DFT results

According to DFT (PBE), hexagonal close-packed elemental cadmium (ε_biax = +1% in the (0001) plane) has a lowest optical phonon at the zone centre (negative if imaginary) of 33.71 cm⁻¹.
At the PBE+D3(BJ) level, Ga2STe (No. 187) (ε_biax = +0.75% in the (0001) plane) shows a lowest optical phonon at the zone centre (negative if imaginary) of 23.21 cm⁻¹.
At the DFT (PBEsol) level, VW3 (No. 65) (ε_biax = +2.4% in the (010) plane) shows a lowest optical phonon at the zone centre (negative if imaginary) of 86.50 cm⁻¹.
According to MACE-MPA-0 (machine-learned potential), Na3TaNb2O9 (Amm2) has a lowest optical phonon at the zone centre (negative if imaginary) of 55.94 cm⁻¹.
At the SevenNet-0 (machine-learned potential) level, Ca2HfSnO6 (Amm2) shows a lowest optical phonon at the zone centre (negative if imaginary) of -161.3 cm⁻¹.
At the MACE-MPA-0 (machine-learned potential) level, Mg2SnHfO6 (R3) shows a lowest optical phonon at the zone centre (negative if imaginary) of 133.8 cm⁻¹.
At the MACE-MPA-0 (machine-learned potential) level, Cs2Cd3N2Se (P6/mmm) shows a lowest optical phonon at the zone centre (negative if imaginary) of -193.1 cm⁻¹.
According to rigid-ion Morse (force field), BaSrTi2O6 (BST 50/50) (No. 8) (ε_biax = -1% in the (001) plane) (remark: doubtful) has a lowest optical phonon at the zone centre (negative if imaginary) of 119.5 cm⁻¹.
According to DFT (PBEsol), AlN (aluminium nitride) has a lowest optical phonon at the zone centre (negative if imaginary) of 235.8 cm⁻¹.
At the SevenNet-l3i5 (machine-learned potential) level, Sc2GaPAs2 (P-6m2) shows a lowest optical phonon at the zone centre (negative if imaginary) of -43.77 cm⁻¹.
According to DFT (PBE), AlGaN2 (No. 160) has a lowest optical phonon at the zone centre (negative if imaginary) of 177.6 cm⁻¹, a mean electronic relative permittivity of 5.223, a long-wavelength refractive index (mean over directions) of 2.285 and a birefringence (extraordinary less ordinary index) of -0.002. When Al0.5Ga0.5N (alloy, P63mc) is measured, the electronic permittivity is 4.4 (film, in the basal plane, infrared ellipsometry).
According to PBE+D3(BJ), GaInSe2 (No. 186) has a lowest optical phonon at the zone centre (negative if imaginary) of 18.90 cm⁻¹.
According to PW91, BiRbTl2 (No. 225) (in the KTl2Bi lattice) has a lowest optical phonon at the zone centre (negative if imaginary) of 56.36 cm⁻¹.
According to DFT (LDA), Ag3Ni (No. 123) has a lowest optical phonon at the zone centre (negative if imaginary) of 101.1 cm⁻¹.
At the SevenNet-l3i5 (machine-learned potential) level, InLiO4Sn (No. 26) shows a lowest optical phonon at the zone centre (negative if imaginary) of 53.60 cm⁻¹.
At the PET-OMat-S+D3(BJ) (machine-learned potential) level, cinnabar (mercury(II) sulfide) shows a lowest optical phonon at the zone centre (negative if imaginary) of 37.81 cm⁻¹.
At the DFT (PBEsol) level, NaNbS3 (R3c) shows a lowest optical phonon at the zone centre (negative if imaginary) of 10.64 cm⁻¹.
According to DFT (PBE), WC-type molybdenum mononitride (ε_biax = -3% in the (0001) plane) has a lowest optical phonon at the zone centre (negative if imaginary) of 514.8 cm⁻¹.
At the PET-MAD-S 1.6 (machine-learned potential) level, MgO2Zn (No. 164) (uniaxial [11-20] strain of -1.2%) shows a lowest optical phonon at the zone centre (negative if imaginary) of 84.00 cm⁻¹.
According to DFT (r2SCAN), Al4PBi2Sb (P3m1) has a lowest optical phonon at the zone centre (negative if imaginary) of 32.21 cm⁻¹.
At the DFT (PBE) level, rock-salt CaS (Fm-3m) (+2% uniaxial strain along [001], other dimensions held) shows a lowest optical phonon at the zone centre (negative if imaginary) of 183.0 cm⁻¹, a mean electronic relative permittivity of 4.951, a long-wavelength refractive index (mean over directions) of 2.225 and a birefringence (extraordinary less ordinary index) of -0.011.
According to PBE+D3(BJ), GaIn3SSe3 (No. 156) (at 4 gigapascals) has a lowest optical phonon at the zone centre (negative if imaginary) of 31.02 cm⁻¹.
According to DFT (PBE), SiO2 (P6222) has a lowest optical phonon at the zone centre (negative if imaginary) of -56.72 cm⁻¹, a mean electronic relative permittivity of 2.354, a long-wavelength refractive index (mean over directions) of 1.534 and a birefringence (extraordinary less ordinary index) of 0.006. Measurements on it find a refractive index of 1.54 (high (β) quartz, at 589 nm, average over directions, high-temperature form) and a size of the birefringence of 0.007 (high quartz, at 589 nm). Measurements on SiO2 (amorphous) find an electronic permittivity of 2.25.
According to SevenNet-0 (machine-learned potential), Ga3PAs2 (P3m1) (+1.5% biaxial strain in the (0001) plane) has a lowest optical phonon at the zone centre (negative if imaginary) of 59.16 cm⁻¹.